Computed values

compound; symmetry; case; functional; remark; result; experimental value
VSe₂ (vanadium diselenide); -; 2D sheet, +3% uniaxial strain along a shortest lattice vector, other dimensions held; PBE; -; "average nearest-neighbor distance ⟨d_NN⟩ 2.494 angstrom; geometric thickness (center to center of the outermost atoms) 3.119 angstrom; minimum distance from V to its nearest neighbors 2.494 angstrom; maximum distance from V to its first-shell neighbors 2.515 angstrom"; -
Ge7Si5; C2; -; HSEsol; -; calculated band-gap energy 1.0 eV; -
NaBaFeO₃ (sodium barium iron oxide); Cmce; -; PBE+U; -; largest local magnetic moment (spin contribution) 4.110 Bohr magnetons; -
LaIrSi₃ (lanthanum iridium silicide); I4mm; -1% biaxial strain in the (001) plane; optB88-vdW; -; V/N 18 Å3/atom; unstrained LaIrSi3 (I4mm): volume 18.04 Å³/atom (diffraction)
PTaO4; Cmmm; +3% uniaxial strain along [010], other dimensions held; PBEsol; -; "E(ε) − E(0) 18.88 meV atom⁻¹; tension-positive uniaxial stress 20.63 GPa"; -
tetragonal SrTiO3; I4/mcm; -1% uniaxial strain along [001]; r²SCAN; without LO-TO splitting; highest-frequency Γ mode without LO–TO splitting 845 cm^-1; unstrained SrTiO3 (cubic perovskite, Pm-3m): highest zone-centre phonon 546 cm⁻¹ (earlier experimental reports)
MnPS₃ (manganese phosphorus trisulfide); C2/m; +0.75% uniaxial strain along [010]; PBE0; -; calculated band-gap energy 3.7 eV; unstrained MnPS3 (C2/m): optical gap 2.94 eV (with localised transitions between d levels at lower energies, at 5 K)
Ga2PAs; Cm; +3% biaxial strain in the (001) plane; PBE; -; "a 13.58 angstrom; lattice parameter b 4.096 angstrom; lattice parameter c 6.787 angstrom; ρ_calc 4.404 g/cm³; average nearest-neighbor distance ⟨d_NN⟩ 2.436 angstrom; minimum distance from As to its nearest neighbors 2.492 angstrom"; -
HfZr₂Ti₂N₅ (hafnium zirconium titanium nitride); C2/m; +1% biaxial strain in the (001) plane; PBE; -; V/N 11 Å3/atom; -
Li₂HfMoO₆ (lithium hafnium molybdenum oxide); C2; -; PET-OMAD-S (machine-learned potential); -; V/N 12 Å3/atom; -
Ga2NP; P3m1; -1.5% biaxial strain in the (0001) plane, other dimensions held; LDA; -; "average DOS within approximately ±0.2 eV of the Fermi level 0.082 states/eV per atom; E(ε) − E(0) 5.897 meV atom⁻¹; direction-averaged in-plane stress σ_ip (positive for tension) -4.263 GPa"; -
Cd₂Hg₂S₃Se; P3m1; -; PBE; -; formation energy per atom -0.4 eV/atom; -
intermetallic Li₂Mg; Cmcm; -; PW91; -; average DOS within approximately ±0.2 eV of the Fermi level 0.486 states/eV per atom; -
C₂GeSi₂; R3m; -; GFN1-xTB (tight binding); doubtful: it relaxed to a cell whose proportions differ from the given one's by over 8%; V/N 14 Å3/atom; -
intermetallic LaIn₃; Pm3̄m; -; LDA+U; -; average DOS within approximately ±0.2 eV of the Fermi level 0.523 states/eV per atom; -
TaS2; R-3m; -; LDA; -; V/N 19 Å3/atom; TaS2 (Fmm2): volume 35.06 Å³/atom (diffraction)
VOCl (vanadium(III) oxide chloride); Pmmn; -; LDA; -; "average DOS within approximately ±0.2 eV of the Fermi level 0.979 states/eV per atom; spin polarization P close to the Fermi level 100 %; largest local magnetic moment (spin contribution) 1.800 Bohr magnetons"; ordered moment 1.48 μB (orthorhombic, for V, 4 K)
Cs₄BiTaCl₁₂ (cesium bismuth tantalum chloride); P3̄m1; -; PBEsol; -; V/N 33 Å3/atom; -
YGaAl₂N₄ (yttrium gallium aluminum nitride); P4̄2m; +5.4% shear strain between [110] and [001]; HSE06@PBE; -; calculated band-gap energy 3.0 eV; -
HfO₆Si₂; C2; -; LDA; -; V/N 13 Å3/atom; -
MgHg₂SnO₅ (magnesium mercury tin oxide); P3m1; -; r2SCAN+D3(BJ); -; formation energy per atom -1.1 eV/atom; -
Ba₂PbTiO₆ (barium lead titanium oxide); Pmm2; -3.6% uniaxial strain along [100]; revTPSS; -; electron effective mass 0.26 m₀; -
NbMo3N4; P2/m; -1% uniaxial strain along [001]; PBEsol; -; "average DOS within approximately ±0.2 eV of the Fermi level 0.466 states/eV per atom; E(ε) − E(0) 2.300 meV atom⁻¹; tension-positive uniaxial stress -7.357 GPa"; -
α-lithium metaaluminate; -; -; r2SCAN+D4; -; calculated lowest direct band-gap energy E_dir 7.705 eV; -